{"formula": "Al3As2Sb", "sg": "I-4m2", "xc": "DFT-PBEsol", "polycrystalline transverse sound velocity [km/s]": 2.989, "Debye temperature from elastic constants [K]": 338.9}
{"formula": "Li₃Au", "sg": "Fm3̄m", "case": "under uniaxial strain of -1.5% in the [001] direction", "xc": "DFT-r2SCAN", "average volume per atom [Å³ per atom]": 15.3, "experiment": "unstrained Li3Au (Fm-3m): volume 15.64 Å³/atom (diffraction)"}